DFT results

Task: estimate the GGA-PBEsol result for wurtzite AlSb [P6<sub>3</sub>mc].
Answer: density 4.239 g/cm3, mean distance to the closest neighbouring atom 2.662 Å, a-axis length 4.340 Å, unit cell dimension c 7.145 Å and mean distance between the antimony site and the 4 closest atoms 2.665 Å
Experiment gives AlSb (F-43m) a density of 4.26 g/cm³ (300 K).

Task: estimate the GGA-PBE result for MgFeO<sub>2</sub> [Pmmm] ((001) biaxial strain, ε = +0.5%) (remark: doubtful: the result may have an error that comes from the set-up or the analysis).
Answer: largest local magnetic moment (spin contribution) 3.269 μ_B

Task: estimate the WC result for PdCu7In4 [P-3m1] (-1% uniaxial strain along [11-20]).
Answer: mean density of states in a window of roughly ±0.4 eV centred on E<sub>F</sub> 0.230 states/eV per atom

Task: estimate the HSE06@PBE result for ordered Na<sub>0.5</sub>Li<sub>0.5</sub>AsF<sub>6</sub> [R-3m] (at 1.5 GPa).
Answer: calculated smallest valence-to-conduction band gap at the same k-point 7.338 eV

Task: estimate the GGA-PBE result for Pb<sub>3</sub>Cd<sub>2</sub>S<sub>4</sub>Se [R3m].
Answer: atomic volume 25.0 A^3/atom

Q: What does GGA-PBEsol give for ordered PdGe<sub>0.25</sub>Si<sub>0.75</sub> [Pm]?
A: The atomic volume is 14.9 A^3/atom.

Q: What does rev-vdW-DF2 give for TeMo<sub>3</sub>O<sub>12</sub> [Pm]?
A: The atomic volume is 12.5 A^3/atom.

Task: estimate the DFT-LDA result for ordered SrHf<sub>0.5</sub>Ti<sub>0.5</sub>O<sub>3</sub> [I4/m].
Answer: density 6.744 g/cm3, mean distance to the closest neighbouring atom 2.074 Å, a-axis length 5.540 Å, unit cell dimension c 7.985 Å and mean distance between the titanium site and the 6 closest atoms 1.941 Å

Task: estimate the GGA-PBE result for a sheet of In3Al2GaSe6 (+2.25% uniaxial strain along a shortest lattice vector).
Answer: energy difference ΔE with respect to the unstrained lattice 2.707 meV/atom and uniaxial stress (tension positive) 1.170 N/m

Task: estimate the PET-OMat-S (machine-learned potential) result for Co<sub>2</sub>Al<sub>13</sub>Cd [Amm2] (remark: doubtful: it relaxed to a cell whose proportions differ from the given one's by over 8%).
Answer: atomic volume 16.3 A^3/atom

Task: estimate the GGA-PBEsol result for A15 V<sub>3</sub>Si.
Answer: atomic volume 12.6 A^3/atom
Experiment gives V3Si (Pm-3n) a volume of 13.24 Å³/atom (diffraction).

Task: estimate the GGA-PBEsol result for TiPd<sub>2</sub>Zn [P4/mmm] ((001) biaxial strain, ε = +2%).
Answer: a-axis length 3.284 Å, unit cell dimension c 5.524 Å, density 9.088 g/cm3, mean distance to the closest neighbouring atom 2.701 Å, min. Zn–1NN distance 2.700 Å and maximum distance from Zn to its first-shell neighbors 2.762 Å